Calculated properties

r2SCAN+rVV10 run on Mn5AlTe8 [P3m1] finished: magnetic moment = 0.00 μB/atom
r2SCAN run on Sr3Lu2O5Cl2 [I4/mmm, No. 139] finished: density = 5.84 g/cm³, energy above competing phases = 55 meV/atom, cohesive energy = 5.86 eV/atom
r2SCAN linear response run on CuMnSe2 [Pna2_1, No. 33], transition: Curie finished: Curie-Weiss temperature by linear response = 521 K
r2SCAN run on LaPd2Al3 [C2/m, No. 12] finished: volume = 19.1 Å³/atom [experiment: LaPd2Al3 (P6/mmm): volume 18.51 Å³/atom (diffraction)]
HISS run on Y2Te3 [C2/m] finished: computed band gap by HISS = 0.49 eV, computed excess of the least direct gap over the band gap by HISS = 0.00 eV
r2SCAN run on NbVB4 [P6/mmm, No. 191] finished: shear modulus = 233.5 GPa, Young's modulus = 554 GPa
vdW-DF-cx run on vacancy-ordered double perovskite Rb2SnBr6 finished: density = 4.23 g/cm³, energy above competing phases = -86 meV/atom
r2SCAN+rVV10 run on ordered Rb0.75Li0.25BeAs [Cm, No. 8] finished: formation energy = -0.51 eV/atom
HSE06 run on monoclinic Cu2SiS3 finished: volume = 17.8 Å³/atom
r2SCAN run on Gd3Ag2Al7 [R-3m, No. 166] finished: largest atomic moment = 7.28 μB, magnetisation = 1.10 T, size of the spin polarisation at Fermi level = 19 %, lead of parallel spins over the best other order = 0.0 meV per magnetic atom
r2SCAN run on Ni4CdSi [P4/mmm] finished: volume = 14.0 Å³/atom
r2SCAN run on KZrS2 [R-3m, No. 166] finished: formation energy = -1.76 eV/atom
r2SCAN run on Cs3Er2F9 [R3m, No. 160] (remark: 4f moments left out) finished: magnetic moment = 0.00 μB/atom
r2SCAN run on AcMgZn2 [Fm-3m, No. 225] finished: magnetic moment = 0.00 μB/atom
r2SCAN run on Sr3NbN3 [Cmcm, No. 63] finished: volume = 20.1 Å³/atom
DD-r2SCANH with spin-orbit coupling run on Rb3AlO3 [C2/m, No. 12] finished: excess of the least direct gap over the band gap by DD-r2SCANH = 0.00 eV
PBEsol run on HoHg2 [P6/mmm, No. 191] finished: density = 13.88 g/cm³, states at Fermi level = 0.54 per eV per atom
r2SCAN+rVV10 run on RbPbF3 [Pna21] finished: formation energy = -2.71 eV/atom
r2SCAN+rVV10 run on Sr2GaOsO6 [R-3m] finished: largest atomic moment = 1.29 μB, magnetisation = 0.29 T
r2SCAN run on Cs3InO3 [C2/m] finished: volume = 25.3 Å³/atom
constrained RPA (on r2SCAN's bands without spin) run on CuMgF4 [P2_1/c, No. 14], bands: r2scan finished: repulsion U in the frontier d bands by constrained RPA = 2.9 eV, ratio U/W of the frontier d bands by constrained RPA = 7.57, ratio of the cost of moving an electron between two ions to its orbitals' spread by hopping = 8.62
HSE06 run on Rb3Ac2Ta3O12 [R3] finished: computed least direct gap = 5.01 eV, density = 7.85 g/cm³, energy above competing phases = 84 meV/atom
r2SCAN+rVV10 run on 3R-AgCrO2 finished: computed band gap = 1.61 eV [experiment: band gap 1.68 eV]
HSE06 run on beta-Li3N finished: computed band gap = 2.28 eV [experiment: Li3N (P6/mmm): band gap 2.2 eV (300 K)]